Within GGA-PBEsol, a neutral vacant Nb site (Va_Nb) in cubic Co7Nb (Fm-3m) (cell size N_atoms = 32) is found to have a density of states within about 0.4 eV of the Fermi level of 1.229 states/eV per atom, a spin polarisation near the Fermi level of -46.59 %, a net spin moment of the cell of 37.16 μB and a largest spin moment on one atom of 1.708 μB. Within HSE, a (110)-oriented orthorhombic InLaOSe2 surface (Aem2) (10.6 Å thick) is found to have a theoretical smallest direct gap of 2.590 eV. Within GGA-PBEsol, substitutional Ca on the Zn site (Ca_Zn) (site 2 of 2) in 4H-ZnS (site fraction 1/16) is found to have a theoretical widest gap near the Fermi level of 2.050 eV and a theoretical gap between filled and empty levels of 2.050 eV. As measured, undoped ZnS (4H, P63mc) has a band gap of 3.85 eV. Within HSE, tetragonal Cu3Pt12W (P4/mmm) is found to have a density of states within about 0.4 eV of the Fermi level of 0.592 states/eV per atom, a shear modulus (Hill average) of 81.23 GPa, a Young's modulus (Hill average) of 220.2 GPa, an elastic constant C11 of 339.5 GPa, an elastic constant C12 of 198.0 GPa and an elastic constant C13 of 218.8 GPa. monoclinic Ga2Cs2As2O (C2/m) was studied in r²SCAN, where its formation energy equals -0.99 eV per atom. Within HISS, the (110) surface of La2NSeF (C2/m) (11.4 Å film) (remark: doubtful: it includes the strain energy of another functional's geometry) is found to have a surface energy of 0.88 J/m². Within HSE, the (100) surface of Ca3Al2Si2 (Immm) (10.2 Å film) is found to have a density of states within about 0.2 eV of the Fermi level of 0.573 states/eV per atom. a (11-20)-oriented trigonal Ga2Cu3NiHf2 surface (P3m1) (10.3 Å thick) was studied in MACE-MPA-0 (machine-learned potential), where its surface energy equals 1.57 J/m². A 2D slab of monoclinic AlCrSe3 (P21/m) (layer count 2) was studied in revTPSS, where its magnetic moment equals 0.60 μB per atom. Within r²SCAN, the (010) surface of KAuSe (Cmcm) (4.1 Å film) is found to have an electron affinity of 1.80 eV. Within optB88-vdW, substitutional Se on the S site (Se_S) (site 2 of 3) in monoclinic PdTa2S6 (C2/m) (site fraction 1/18) (remark: doubtful: it includes the strain energy of another functional's geometry) is found to have a substitution energy of 0.65 eV. A neutral vacant Ga site (Va_Ga) (site 1 of 4) in tetragonal ordered MgGa4.5Al0.5 (P4/mmm) (24-atom supercell, referenced to the pure elements) was studied in GGA-PBEsol, where its formation energy equals 0.37 eV. Within GGA-PBEsol, a neutral Y vacancy in YZrMo4 (F-43m) (24-atom cell) is found to have a density of states within about 0.4 eV of the Fermi level of 1.038 states/eV per atom. Al3GaTi2O10 (Cm) was studied in MACE-MPA-0 (machine-learned potential), where its bulk modulus equals 168 GPa. Within HISS, substitutional Y on the vanadium site (Y_V) in tetragonal rutile VO2 (site fraction 1/8) is found to have a net spin moment of the cell of 6 μB and a largest spin moment on one atom of 0.899 μB. corundum-type In2O3 (R-3c) was studied in DD-RSH-CAM, where its theoretical widest gap near the Fermi level equals 3.867 eV and its theoretical gap between filled and empty levels equals 3.867 eV. Experimentally, In2O3 (R-3c) has an optical gap of 3.7 eV (corundum (α)). Within HSE, substitutional Cd on the Cu site (Cd_Cu) (site 2 of 2) in tetragonal ZnCu2GeTe4 (I-4) (doped with 25% cadmium) is found to have a theoretical widest gap near the Fermi level of 0.483 eV and a theoretical gap between filled and empty levels of 0.000 eV. Within r²SCAN, hexagonal InYO3 (P63cm) is found to have a lattice constant a of 6.294 Å and a lattice constant c of 12.29 Å. In experiments on InYO3 (P63cm), a = 6.273, c = 12.256 Å (powder X-ray diffraction). Substitutional P on the B site (P_B) in tetragonal FeTa2B2 (P4/mbm) (site fraction 1/12) was studied in HSE, where its density of states within about 0.4 eV of the Fermi level equals 0.214 states/eV per atom, its spin polarisation near the Fermi level equals -8.43 % and its largest spin moment on one atom equals 2.743 μB. The (111) surface of V (Fd-3m) (9.9 Å film) was studied in AM05, where its density of states within about 0.2 eV of the Fermi level equals 0.986 states/eV per atom. Within GGA-PBEsol, monoclinic NbTa2SbO10 (Pm) is found to have a volume of 16.5 Å³ per atom. Substitutional Ag on the Pd site (Ag_Pd) in cubic PdSrSi (P213) (site fraction 1/16) was studied in HSE, where its substitution energy equals 1.74 eV. A 2D slab of monoclinic ordered Hf0.5Ti0.5Se2 (C2/m) (layer count 1) was studied in DFT-LDA, where its density of states within about 0.2 eV of the Fermi level equals 0.209 states/eV per atom. Within HSE, a neutral vacant Ta site (Va_Ta) (next to 8 W) in tetragonal W11NbTa4 (P-4m2) (cell size N_atoms = 32) is found to have a density of states within about 0.4 eV of the Fermi level of 0.459 states/eV per atom.